Simulation summary

When wurtzite ZnPo is calculated with DFT (r2SCAN), the cell volume per atom is 31.7 Å³ per atom. When ZnPo (F-43m) is measured, the volume is 31.39 Å³/atom (diffraction).

When MgHg3S4 (R3m) is calculated with DFT-PBEsol, the cell volume per atom is 24.7 Å³ per atom.

We ran DFT (r2SCAN) on Zr8Fe2InGa5 (I4/mmm) and found that its cell volume per atom is 18.4 Å³ per atom.

We ran DFT (r2SCAN) on ZnAl3AsSe4 (P1) and found that its cell volume per atom is 24.0 Å³ per atom.

When Ga4Al3P2As5 (Imm2) (at 1 GPa) is calculated with PET-MAD-S 1.6 (machine-learned potential), the cell volume per atom is 21.8 Å³ per atom.

We ran DFT-PBEsol on Nb2O5 (Pmma) ((001) in-plane biaxial strain of +2%) and found that its cell volume per atom is 12.7 Å³ per atom. In experiments on unstrained Nb2O5 (C2/c), the volume is 11.91 Å³/atom (diffraction).

We ran GFN1-xTB (tight binding) on CaIrO3-type Ga2O3 (Cmcm) and found that its cell volume per atom is 10.3 Å³ per atom. In experiments on Ga2O3 (C2/m), the volume is 10.44 Å³/atom (273 K, diffraction).

We ran DFT-PBEsol on Cr2Co3Cu (P4/mmm) and found that its cell volume per atom is 10.5 Å³ per atom.

We ran DFT (r2SCAN) on Sc2Cu2Sn (P4/mbm) and found that its cell volume per atom is 17.9 Å³ per atom.

When Bi3SbTe6 (R-3m) (under 6 GPa) is calculated with GFN1-xTB (tight binding), the cell volume per atom is 27.5 Å³ per atom.

When Y2SnTe4 (Cm) (at 1.5 GPa) is calculated with PET-OMat-S (machine-learned potential), the cell volume per atom is 33.8 Å³ per atom.

When ZnGaAlS4 (I-4) is calculated with DFT-PBEsol, the cell volume per atom is 20.3 Å³ per atom.